Calculated properties

[r2SCAN+rVV10] hexagonal MgW2CoP4 (P-6m2): mass per unit volume = 8.23 g/cc, E_compound − E_competing phases = 20 meV/atom, cohesive energy per atom = 5.26 eV atom⁻¹, total density of states (TDOS) at EF = 0.23 per eV per atom
[HSE] trigonal In5Al7O18 (P-31m): formation energy per atom = -2.5 eV atom⁻¹
[r²SCAN] triclinic Co2Ni13 (P-1): mass per unit volume = 9.26 g/cc, E_compound − E_competing phases = 8 meV/atom, cohesive energy per atom = 4.66 eV atom⁻¹, total density of states (TDOS) at EF = 1.03 per eV per atom
[r²SCAN] monoclinic Cu2Ru2O5 (C2): total magnetic moment per atom = 0.0 Bohr magnetons per atom
[r²SCAN] tetragonal TaFe2Rh (P4/mmm): mass per unit volume = 12.02 g/cc, E_compound − E_competing phases = 21 meV/atom, cohesive energy per atom = 5.93 eV atom⁻¹, total density of states (TDOS) at EF = 0.56 per eV per atom
[r2SCAN+rVV10] rhombohedral BiScSe3 (R-3): calculated Eg^dir = 1.56 eV
[r²SCAN] tetragonal W3Co2Al (P4/mmm): formation energy per atom = -0.1 eV atom⁻¹
[r²SCAN] triclinic Ag2Zn2SiO5 (P1): formation energy per atom = -1.6 eV atom⁻¹
[r²SCAN] orthorhombic MgTaO3 (Pbca): formation energy per atom = -3.0 eV atom⁻¹
[r2SCAN+rVV10] tetragonal Ca4P2Te (I-42d): mass per unit volume = 3.26 g/cc, E_compound − E_competing phases = -6 meV/atom, cohesive energy per atom = 4.14 eV atom⁻¹
[r²SCAN] TiMoRe2 (Fm-3m): formation energy per atom = -0.3 eV atom⁻¹
[r2SCAN+rVV10] NbO(SeO3)F (P212121): mean atomic volume = 14 A^3/atom
[r²SCAN] Co4As11Te (Cm): first-step mass gain due to S uptake = 1.3 %
[r²SCAN] monoclinic HfMo2O6 (P21/c): mean atomic volume = 11 A^3/atom
[r2SCAN+rVV10] Cu3PdSbSe5 (P21): total magnetic moment per atom = 0.0 Bohr magnetons per atom
[r2SCAN+rVV10] GaS2 (Pbcn): formation energy per atom = -0.6 eV atom⁻¹
[r2SCAN+rVV10] triclinic CuGaGeP3 (P1): mass per unit volume = 4.43 g/cc, E_compound − E_competing phases = 61 meV/atom, cohesive energy per atom = 3.86 eV atom⁻¹, total density of states (TDOS) at EF = 0.09 per eV per atom
[r2SCAN+rVV10] SbB2O2F5 (P1): formation energy per atom = -2.6 eV atom⁻¹
[r2SCAN+rVV10] triclinic RuPoBr6 (P1): total magnetic moment per atom = 0.0 Bohr magnetons per atom
[r²SCAN] monoclinic Cs2TlGeTe4(001) surface (C2): specific surface energy = 0.1 J/m²
[r²SCAN] orthorhombic ScZrMnB6 (Pbam): calculated band-gap energy = 0.0 eV
[HSE] tetragonal Ba2AlSi2O7Cl (P4bm): formation energy per atom = -3.0 eV atom⁻¹
[r²SCAN] Y6FeNi (P21/m): mean atomic volume = 27 A^3/atom
[r²SCAN] orthorhombic Ba3IrO5 (Pnma): max. atomic moment = 1.11 μ_B, μ0M = 0.00 T, E(lowest non-FM order) − E(FM) = -9 meV per magnetic atom
[r2SCANh] orthorhombic LaTiO3: calculated band-gap energy = 1.2 eV; vs experiment: band gap = 0.1 eV (300 K, optical conductivity)
[r2SCAN+rVV10] triclinic NbVO4F2 (P1): formation energy per atom = -2.9 eV atom⁻¹
[r²SCAN] cubic LiNb3V8In4 (Pm-3m): mass per unit volume = 7.05 g/cc, cohesive energy per atom = 4.26 eV atom⁻¹, total density of states (TDOS) at EF = 0.847 per eV per atom
[r²SCAN] orthorhombic YNiSn3 (Pbcm): formation energy per atom = -0.4 eV atom⁻¹
[r2SCAN+rVV10] YCu5S4 (P-3m1): total magnetic moment per atom = 0.0 Bohr magnetons per atom
[r2SCAN+U] trigonal ZnNiFeInO5 (P3m1): shear modulus G = 48 GPa, Young's modulus = 131 GPa
[r²SCAN] V3Pd5Cu (Imm2): mean atomic volume = 14 A^3/atom
[r²SCAN] monoclinic BaY2TiO6 (C2/m): calculated band-gap energy = 3.8 eV